Calculated properties

formula; symmetry; case; theory; remark; result; observed
zinc selenide ZnSe; -; (110)-oriented surface, 8.0 Å slab; PBE0@PBE; -; electron affinity 3.1 eV; electron affinity = 4.12 eV ((110) face, photoemission ionisation energy minus band gap)
In3AlGa2S3Se3; Cm, #8; sheet, thickness of 3 layers; PBE0@PBE; doubtful: differences from other cells or methods may come from unequal k-meshes, smearings or other settings; calculated band gap Eg 2.2 eV; -
CuAl3; P-3m1; (10-10) surface, 9.6 Å film; PBEsol; -; calculated band gap Eg 0.0 eV; -
Mg5S4Te; I-4m2, #119; (100)-oriented surface, 8.3 Å slab; PBEsol; -; VBM depth below vacuum 5.1 eV; -